Calculated properties

monoclinic InGa5P6 (Cm), strained +3.6% in shear between [100] and [001]
functional: HSE06@PBE
calculated band-gap energy: 1.80 eV

monoclinic ZrO2 (P21/c), +1.6% biaxial strain in the (100) plane
functional: HSE06@PBE
calculated band-gap energy: 5.57 eV
experiment: unstrained ZrO2 (P21/c): band gap = 5.5 eV